DyRu2Ge2 (I4/mmm) | r²SCAN (remark: 4f levels left out) | calculated band gap 0.00 eV
V(SeO3)2 (P21/c) | HSE | calculated band gap 2.33 eV
CH8BN (Pnma) | HSE | calculated band gap 7.72 eV
Li3Fe(CO3)(PO4) (P21/m) | HSE | calculated band gap 4.22 eV
Ag2CuGeSe4 (I-4) | r²SCAN | calculated band gap 0.00 eV
Cs2HgSb4S8 (P-1) | HSE | calculated band gap 2.50 eV
wurtzite InP (P63mc) | HSE | calculated band gap 1.48 eV [experiment: InP (P63mc): band gap = 1.42 eV (nanostructure, 300 K, photoluminescence)]
ordered TlSr0.5Ca0.5Cl3 (R3) | r2SCAN+rVV10 | calculated band gap 4.78 eV